## LiGaO2 (lithium gallium oxide) (space group R3m)
MACE-MPA-0 (machine-learned potential) results
volume per atom: 11.3 Å3/atom
experimental value: LiGaO2 (Pna21): volume 10.75 Å³/atom (diffraction)

## GaIn4PSb4 (space group Cm)
PET-OMat-S+D3(BJ) (machine-learned potential) results
volume per atom: 31.7 Å3/atom

## InAl3Ga4As6Sb2 (space group Cm)
PET-MAD-S 1.6 (machine-learned potential) results
volume per atom: 25.0 Å3/atom

## Hf4TeS (space group Amm2)
DFT (PBEsol) results
volume per atom: 20.7 Å3/atom